Measurements on LaGaO3 (Pnma) find a = 3.89 Å (pseudocubic, pseudocubic cell, on the paper's own axes). We ran r2SCANh on orthorhombic lanthanum gallate and found that its lattice parameter a is 5.486 Å, its length of lattice vector b is 7.761 Å and its c-axis length is 5.508 Å.
In experiments on NaCrSi2O6 (C2/c), a = 9.567, b = 8.695, c = 5.263 Å (10 K, neutron powder diffraction, on the paper's own axes). We ran revPBE+D3 on kosmochlor (NaCrSi₂O₆) and found that its lattice parameter a is 9.622 Å, its length of lattice vector b is 8.710 Å, its c-axis length is 5.270 Å and its angle between the a and c axes is 107.02 degrees.